SrAu2In2 (Pnma): calculated and measured properties

### Volume
| source | value | notes |
|---|---|---|
| r²SCANh | 24.69 Å³/atom | calculated |
| DFT (PBEsol) | 24.18 Å³/atom | calculated |
| r²SCAN+rVV10 | 24.34 Å³/atom | calculated |
| DFT (r2SCAN) | 24.8 Å³/atom | calculated |
| measured | 24.10 Å³/atom | 273 K, diffraction |